Calculated properties

GW (G₀W₀@PBE) predicts that ZrO₂ (P4₂/nmc) (+2% biaxial strain in the (001) plane) has a computed direct gap Eg,dir of 5.188 eV. Measurements on ZrO2 (tetragonal, P42/nmc) find a smallest direct gap of 5.87 eV (film, nanostructure, 5 nm layers in Al2O3 nanolaminate, Al2O3 absorption subtracted, optical transmission and reflection).
GW (G₀W₀@PBE) predicts that rock-salt CaS (Fm-3m) (-1% uniaxial strain along [001]) has a computed direct gap Eg,dir of 4.953 eV. Experimentally, unstrained CaS (Fm-3m) has a smallest direct gap of 5.3 eV.
r²SCAN0 predicts that Li₂NaSb (Fm-3m) (at 5 GPa) has a computed direct gap Eg,dir of 4.193 eV.
DFT-PBE gives β-cristobalite SiO₂ (I-42d) (+3% biaxial strain in the (001) plane, other dimensions held) a computed direct gap Eg,dir of 5.680 eV. When unstrained SiO2 (P42/mnm) is measured, the optical gap is 8.75 eV (single crystal, 290 K, optical absorption threshold).
DFT-HSE06 gives BaCa2Sb2 (P-3m1) a computed direct gap Eg,dir of 2.206 eV.
DFT-HSE06 predicts that TiSiC₂ (P3m1) (-1% uniaxial strain along [0001]) has a computed direct gap Eg,dir of 1.745 eV.
GW (G₀W₀@PBE) predicts that cubic AlP (+2% uniaxial strain along [111], other dimensions held) has a computed direct gap Eg,dir of 3.861 eV. Measurements on unstrained AlP (F-43m) find a smallest direct gap of 3.62 eV (experimental value from Madelung's handbook).
LAK gives CuAgI₂ (I4/mcm) a computed direct gap Eg,dir of 0.697 eV.
GW (G₀W₀@PBE) predicts that rock-salt CaO (Fm-3m) (+3% uniaxial strain along [001]) has a computed direct gap Eg,dir of 6.328 eV. As measured, unstrained CaO (Fm-3m) has a smallest direct gap of 7.08 eV (assigned to Γ though others put the least direct gap at X, at an unstated temperature).
GW (G₀W₀@PBE) gives BaCO₃ (R3m) (+3% uniaxial strain along [0001]) a computed direct gap Eg,dir of 7.093 eV.
DFT (LDA) predicts that hexagonal GaInO₃ (+1.6% uniaxial strain along [0001], other dimensions held) has a computed direct gap Eg,dir of 1.576 eV. In experiments on unstrained GaInO3 (β-Ga2O3 type, C2/m), the band gap is 3.3 eV (approximate).
HSE06@PBE gives BN (F-43m) (at 2 GPa) a computed direct gap Eg,dir of 10.64 eV. Experimentally, BN (hexagonal (layered), P63/mmc) has a smallest direct gap of 6.42 eV (film, 300 K, photocurrent excitation spectroscopy).
GW (G₀W₀@PBE) predicts that Y2InN3 (P-3m1) (on the lattice of Sc2InN3) has a computed direct gap Eg,dir of 2.345 eV.
GW (G₀W₀@PBE) gives CuAu-ordered GaAlN2 (P-4m2) (+1% biaxial strain in the (001) plane, other dimensions held) a computed direct gap Eg,dir of 4.133 eV.
DFT-HSE06 predicts that rhombohedral Al₄C₃ has a computed direct gap Eg,dir of 2.936 eV.
DFT-PBE gives galena (PbS) (Fm-3m) (+3% biaxial strain in the (001) plane, other dimensions held) a computed direct gap Eg,dir of 0.603 eV. Experiment gives unstrained PbS (rocksalt, Fm-3m) a smallest direct gap of 0.41 eV (300 K, direct).
HSE06@PBE gives Bi₂LaO₄Cl (P4/mmm) (on the lattice of YBi2O4Cl) a computed direct gap Eg,dir of 2.743 eV. When unstrained Bi2LaO4Cl (P21/c) is measured, the band gap is 2.79 eV (powder, optical absorption edge).
PBE0 predicts that Al₂PAs (R3m) has a computed direct gap Eg,dir of 3.634 eV.
DFT-HSE06 predicts that rutile SnO₂ (-0.75% biaxial strain in the (001) plane) has a computed direct gap Eg,dir of 2.705 eV. In experiments on unstrained SnO2 (rutile, P42/mnm), the band gap is 3.7 eV.
B3LYP predicts that AlScN₂ (P4/mmm) (+3.6% uniaxial strain along [110]) has a computed direct gap Eg,dir of 2.312 eV.
DFT-PBE gives AlGa₃N₄ (P3m1) a computed direct gap Eg,dir of 2.368 eV. As measured, AlGa3N4 (alloy, P63mc) has a band gap of 3.95 eV (film, 106 nm, 300 K, spectroscopic ellipsometry).
HSE06@PBE gives hexagonal Y₂O₃ (P-3m1) a computed direct gap Eg,dir of 6.362 eV. In experiments on Y2O3 (Ia-3), the band gap is 5.6 eV (approximate value).
DFT (LDA) gives wurtzite BP a computed direct gap Eg,dir of 2.729 eV. Experiment gives BP (F-43m) a smallest direct gap of 4.25 eV (film, photo- and electroreflectance).
DFT-PBE predicts that AgAlTe2 (I-42d) has a computed direct gap Eg,dir of 1.046 eV. Experiment gives AgAlTe2 (I-42d) a band gap of 2.27 eV (300 K, room-temperature measurement quoted from Tell et al.).